With HSE06, we obtain for willemite-II trisilicon tetranitride a calculated largest Eg near the Fermi energy of 5.487 eV and a calculated electronic gap between occupied and empty levels of 5.487 eV. In the lab, Si3N4 (amorphous) shows a band gap of 5.0 eV (approximate value). With r2SCAN, we obtain for Sc2InGa2N5 [R3m, no. 160] a calculated largest Eg near the Fermi energy of 1.997 eV and a calculated electronic gap between occupied and empty levels of 1.997 eV. Calculations on Ga5PAs4 [Cm] with HSE06 yield a calculated largest Eg near the Fermi energy of 1.252 eV and a calculated electronic gap between occupied and empty levels of 1.252 eV. Experiment gives Ga5PAs4 (alloy, F-43m) a band gap of 1.62 eV (300 K). With HSE06, we obtain for tin incorporated on the germanium sublattice in magnesium germanium nitride [P3m1, no. 156] (on 1 of 9 sublattice sites) a calculated largest Eg near the Fermi energy of 1.336 eV and a calculated electronic gap between occupied and empty levels of 1.336 eV. When MgGeN2 (Pna21) is measured, the band gap is 4.28 eV (film, optical transmittance). Calculations on neutral gallium on the indium site in In2GaAlO6 [P-6m2, no. 187] (30-site supercell) with HSE06@PBE yield a calculated largest Eg near the Fermi energy of 3.345 eV and a calculated electronic gap between occupied and empty levels of 3.345 eV. Calculations on elemental selenium [P3_121, no. 152] with HSE06 yield a calculated largest Eg near the Fermi energy of 1.141 eV and a calculated electronic gap between occupied and empty levels of 1.141 eV. In the lab, it shows a band gap of 1.77 eV (hexagonal). With HSE06@PBE, we obtain for antimony incorporated on the palladium sublattice in potassium palladium(II) chloride [P4/mmm, no. 123] (on 1 of 4 sublattice sites) a calculated largest Eg near the Fermi energy of 1.585 eV, a calculated electronic gap between occupied and empty levels of 1.533 eV, a net spin magnetization integrated over the cell of 1 μ_B and a maximum atom-resolved spin moment of 0.297 μ_B. Measurements on undoped K2PdCl4 (P4/mmm) find an optical gap of 1.83 eV (single crystal, 8 K, optical absorption). With HSE06, we obtain for a neutral missing tungsten atom in a sheet of tungsten disulphide (36-site supercell) (remark: doubtful) a calculated largest Eg near the Fermi energy of 0.796 eV. Calculations on nitrogen incorporated on the oxygen sublattice in Ba2ZrTiO6 [Fm-3m, no. 225] (on 1 of 24 sublattice sites) with vdW-DF2 yield a calculated largest Eg near the Fermi energy of 1.524 eV and a calculated electronic gap between occupied and empty levels of 0.000 eV. In the lab, undoped Ba2ZrTiO6 (alloy, Pm-3m) shows a band gap of 3.3 eV (diffuse reflectance). Calculations on chlorine incorporated on the sulfur sublattice (site 5 of 5) in Mg2Zn4S5Se [P3m1, no. 156] (on 1 of 15 sublattice sites) with rSCAN yield a calculated largest Eg near the Fermi energy of 2.347 eV and a calculated electronic gap between occupied and empty levels of 0.000 eV. Calculations on an atomically thin sheet of Hf2ZrS3Se3 with r2SCAN yield a calculated largest Eg near the Fermi energy of 0.966 eV and a calculated electronic gap between occupied and empty levels of 0.966 eV. With PBEsol+D3, we obtain for germanium incorporated on the bismuth sublattice in BiAl3O6 [R3, no. 146] (on 1 of 4 sublattice sites) a calculated largest Eg near the Fermi energy of 1.521 eV and a calculated electronic gap between occupied and empty levels of 0.242 eV. With PBE0, we obtain for a neutral Al vacancy in zinc-blende AlP [F-43m] (54-atom cell) (remark: doubtful: the step to a band edge, which was taken from another method's bands, may not hold here) a calculated largest Eg near the Fermi energy of 1.781 eV and a calculated electronic gap between occupied and empty levels of 1.781 eV. When undoped AlP (zincblende, F-43m) is measured, the band gap is 2.45 eV (298 K, indirect). Calculations on CuAu-type In0.5Ga0.5As with RPBE yield a calculated largest Eg near the Fermi energy of 0.376 eV and a calculated electronic gap between occupied and empty levels of 0.376 eV. Experiment gives In0.5Ga0.5As (alloy, F-43m) a band gap of 0.72 eV (polycrystal, 300 K, direct, n = 5e16 to 2.5e18 cm-3, photoconductivity). With PBE+D3(BJ), we obtain for Br substituting for S in MoSSe [P-3m1] (1 in 8) a calculated largest Eg near the Fermi energy of 0.453 eV and a calculated electronic gap between occupied and empty levels of 0.000 eV. As measured, MoSSe (P3m1) has a band gap of 1.96 eV (film, 1 layer, 13 K, scanning tunnelling spectroscopy). Calculations on 2H-CuGaO2 [P63/mmc] with PBE0 yield a calculated largest Eg near the Fermi energy of 3.319 eV and a calculated electronic gap between occupied and empty levels of 3.319 eV. In experiments on CuGaO2 (phase not stated), the optical gap is 3.6 eV (direct absorption edge, at F and L points).